{"formula": "inverse spinel Co2TiO4", "sg": "Imma, #74", "xc": "BLYP", "remark": "not the ground state", "maximum atom-resolved spin moment [μB]": 2.537, "observed": "Co2TiO4 (alloy, Fd-3m): ordered moment 2.11 μB (for Co, 1.6 K, neutron powder diffraction)"}
{"formula": "MoW2FeS4", "sg": "P-1, #2", "xc": "r²SCAN", "maximum atom-resolved spin moment [μB]": 3.343, "energy relative to the composition-weighted average of Mo3FeS4 and W3FeS4 in their P-1 forms [meV/atom]": -7.417, "density of electronic states g(E) within roughly 0.4 eV on either side of the Fermi level [states/eV per atom]": 0.288, "spin polarization near E_F [%]": -57.65}
{"formula": "AgCuF6", "sg": "P312, #149", "case": "O_i[0] defect, 24-atom host supercell", "xc": "r²SCAN", "remark": "doubtful", "maximum atom-resolved spin moment [μB]": 1.051}
{"formula": "TaMn4Zn", "sg": "F-43m", "xc": "BLYP", "remark": "doubtful", "maximum atom-resolved spin moment [μB]": 0.422}
{"formula": "Li5RuO4", "sg": "C2/m", "xc": "GGA-PBEsol", "maximum atom-resolved spin moment [μB]": 2.134}
{"formula": "CuGeO3", "sg": "P21/c, #14", "case": "(010) surface, 6.8 Å thick film", "xc": "r²SCAN", "maximum atom-resolved spin moment [μB]": 0.652}
{"formula": "MnZn2N3", "sg": "Cmc21", "case": "(110) surface, 9.4 Å film", "xc": "r²SCAN", "remark": "not the ground state; doubtful: the result may have an error that comes from the set-up or the analysis", "maximum atom-resolved spin moment [μB]": 1.813}
{"formula": "InMn2GaO6", "sg": "R3", "xc": "r²SCAN", "maximum atom-resolved spin moment [μB]": 4.123}
{"formula": "cubic CsVF3", "xc": "GGA-PBEsol", "maximum atom-resolved spin moment [μB]": 2.365}
{"formula": "Fe4NiAl5", "sg": "P4/mmm, #123", "case": "(110) surface, 4.0 Å thick film", "xc": "BEEF-vdW", "maximum atom-resolved spin moment [μB]": 2.180}
{"formula": "Ca3ZnMnO6", "sg": "R-3c", "xc": "r²SCAN+rVV10", "remark": "not the ground state", "maximum atom-resolved spin moment [μB]": 2.601, "observed": "ordered moment 2.43 μB (for Mn, neutron powder diffraction)"}
{"formula": "Na2HSI", "sg": "P21/m, #11", "case": "P_S defect, 1-in-8 replacement", "xc": "RS-DDH", "remark": "doubtful: differences from other cells or methods may come from unequal k-meshes, smearings or other settings", "maximum atom-resolved spin moment [μB]": 0.351}
{"formula": "BaFeTeO6", "sg": "P312, #149", "case": "(11-20) surface, 7.6 Å thick film", "xc": "GGA-PBEsol", "maximum atom-resolved spin moment [μB]": 3.786}
{"formula": "KMnF6", "sg": "R-3m", "xc": "MS-PBEl", "maximum atom-resolved spin moment [μB]": 2.043}
{"formula": "Na6CoSe4", "sg": "P63mc", "xc": "r²SCAN", "maximum atom-resolved spin moment [μB]": 2.419}
{"formula": "MnB4O7", "sg": "Cmcm", "xc": "EV93", "maximum atom-resolved spin moment [μB]": 4.546}
{"formula": "Sr2FeTaO6", "sg": "P21/c, #14", "xc": "GGA-PBEsol", "remark": "not the ground state", "maximum atom-resolved spin moment [μB]": 3.916}
{"formula": "BaY2NiO5", "sg": "Immm, #71", "xc": "HSE", "remark": "not the ground state", "maximum atom-resolved spin moment [μB]": 1.695}
{"formula": "CsCo2S2", "sg": "I4/mmm, #139", "case": "(101) surface, 7.1 Å thick film", "xc": "r²SCAN", "maximum atom-resolved spin moment [μB]": 2.205}
{"formula": "Cs2NaVF6", "sg": "R-3m, #166", "xc": "GGA-PBEsol", "maximum atom-resolved spin moment [μB]": 1.621}
{"formula": "NaSmTe2", "sg": "R-3m, #166", "case": "(11-20) surface, 4.5 Å thick film", "xc": "HISS", "maximum atom-resolved spin moment [μB]": 5.106}
{"formula": "HfNb2Cr2N5", "sg": "R3m", "case": "Mo substituting for Cr (site 1 of 2), 1 in 8", "xc": "vdW-DF-cx", "maximum atom-resolved spin moment [μB]": 2.396}
{"formula": "Y6Mn2Al2PS13", "sg": "P1, #1", "xc": "optB88-vdW", "remark": "not the ground state", "maximum atom-resolved spin moment [μB]": 4.042}
{"formula": "CeIr2Sn2", "sg": "Cmme", "xc": "EV93", "maximum atom-resolved spin moment [μB]": 0.767}